With HSE06 hybrid DFT, we obtain for Zn3SnSi2O8 (space group C2/m) a theoretical smallest direct gap of 3.455 eV and a median energy of the optical transitions of 10.05 eV. Calculations on Sn2Si5C6Ge (space group R3m) (at 2.5 GPa) with DFT (PBEsol) yield a density of states within about 0.4 eV of the Fermi level of 0.107 states/eV per atom. With DFT (PBEsol), we obtain for MgCd2Zn2O5 (space group C2221) (remark: doubtful) a hole mass (harmonic mean over directions) of 1.639 m_e. Calculations on CaLaPd2Pb2 (space group P-3m1) with MACE-MPA-0 (machine-learned potential) (remark: without LO-TO splitting) yield a highest zone-center phonon of 160 cm-1. Calculations on Ag2Al2STe3 (space group P1) (P1 order with 50% unlike pairs) with PBEsol0 yield a theoretical band gap of 2.72 eV. With M06-SX, we obtain for K2H4SnS2O10 (space group P-1) a theoretical smallest direct gap of 5.158 eV. Calculations on tetragonal TiRh (+2% biaxial strain in the (001) plane) with CHGNet 0.3.0 (machine-learned potential) yield a volume of 15.1 Å³/atom. When unstrained TiRh (P4/mmm) is measured, the volume is 14.60 Å³/atom (diffraction). With PET-OMat-S+D3(BJ) (machine-learned potential), we obtain for TiSn2PtSe8 (space group P2/m) (remark: doubtful: it relaxed to a cell whose proportions differ from the given one's by over 8%) a lowest optical phonon at the zone centre (negative if imaginary) of -72.14 cm⁻¹. With DFT (PBEsol), we obtain for Fe3Co3PdNi5 (space group Pmm2) (at 12 GPa) a volume of 10.6 Å³/atom. Calculations on ZrNb3CrN5 (space group R3m) with DFT (PBEsol) yield a magnetic moment of 0.19 μB/atom. With DFT-LDA, we obtain for In4GaSb5 (space group I-4) a formation energy of -0.12 eV/atom. With SevenNet-l3i5 (machine-learned potential), we obtain for La3O (space group P6322) (on the lattice of Y3O) a bulk modulus of 91 GPa. With r2SCAN meta-GGA, we obtain for MgMnMo2O8 (space group P2) (-0.5% biaxial strain in the (010) plane) a volume of 11.0 Å³/atom. With r2SCAN+rVV10, we obtain for Ga4AlBN6 (space group R3) a hole mass (harmonic mean over directions) of 0.687 m_e. With DFT (PBEsol), we obtain for MnPdO4 (space group P21/c) a formation energy of -1.11 eV/atom. With r2SCAN+rVV10, we obtain for Ni2PtAl3 (space group Cmmm) a formation energy of -0.76 eV/atom. Calculations on CaRh3Ge2 (space group P6/mmm) with PET-MAD-S 1.6 (machine-learned potential) yield an elastic constant C44 of 83.11 GPa, a Poisson's ratio (Hill average) of 0.258, a longitudinal speed of sound in a polycrystal of 5.649 km/s, a transverse speed of sound in a polycrystal of 3.225 km/s and an elastic Debye temperature of 413.9 K. Calculations on CsInVCl6 (space group P312) (spins up-down-up-down) with HSE06 hybrid DFT yield a magnetic moment of 0.00 μB/atom. With r2SCAN meta-GGA, we obtain for Al5PAs3Sb (space group Imm2) (Imm2 order with 20% unlike pairs) a theoretical band gap of 1.41 eV. Calculations on PbSrTi2O6 (space group P4/mmm) with PBE0 yield a theoretical band gap of 3.97 eV. In the lab, Pb0.5Sr0.5TiO3 (alloy) shows an optical gap of 3.55 eV (film). With PET-MAD-S 1.6 (machine-learned potential), we obtain for Hg3Zn3SSe5 (space group P3m1) a bulk modulus of 54 GPa. With optB88-vdW, we obtain for AlAsSiS (space group P3m1) (-0.5% biaxial strain in the (0001) plane) an electron effective mass of 0.56 m_e. With r2SCAN meta-GGA, we obtain for Ti5BSn3 (space group P63/mcm) a formation energy of -0.55 eV/atom. With MACE-MPA-0 (machine-learned potential), we obtain for Fe2Ni (space group Immm) (+1% biaxial strain in the (010) plane) a volume of 11.6 Å³/atom. Calculations on Mn2Ga2Si (space group P-3m1) (-1% biaxial strain in the (0001) plane) with r2SCAN meta-GGA yield a magnetic moment of 0.94 μB/atom. Calculations on V5WRu4 (space group P4/mmm) with r2SCAN meta-GGA yield a lattice constant a of 3.004 Å, a lattice constant c of 15.02 Å, a density of 10.33 g/cm³ and a mean distance to the nearest neighbour of 2.590 Å. With PBEsol+SOC, we obtain for NiO (space group R-3m) (+1.5% uniaxial strain along [1-100]) a magnetic moment of 0.00 μB/atom. Calculations on KNiO6I (space group P312) (+2.4% uniaxial strain along [0001]) with r2SCAN meta-GGA yield an energy relative to the unstrained cell of 0.961 meV/atom and a uniaxial stress, positive in tension of 1.257 GPa. Calculations on Rb2NbBr2I4 (space group C2/m) with vdW-DF3-opt1 yield a density of states within about 0.2 eV of the Fermi level of 1.093 states/eV per atom. With PET-OMat-S (machine-learned potential), we obtain for VCuTe2 (space group P21/m) a shear modulus (Hill average) of 30.19 GPa, a Young's modulus (Hill average) of 74.93 GPa, a Poisson's ratio (Hill average) of 0.241, a longitudinal speed of sound in a polycrystal of 3.647 km/s, a transverse speed of sound in a polycrystal of 2.131 km/s and an elastic Debye temperature of 247.1 K. Calculations on Sb4Al3P6As (space group R3m) with PET-OMat-S (machine-learned potential) yield a volume of 28.5 Å³/atom. With r2SCAN+D3(BJ), we obtain for C14H4O12 (space group P-1) (remark: doubtful) an electron effective mass of 4.70 m_e.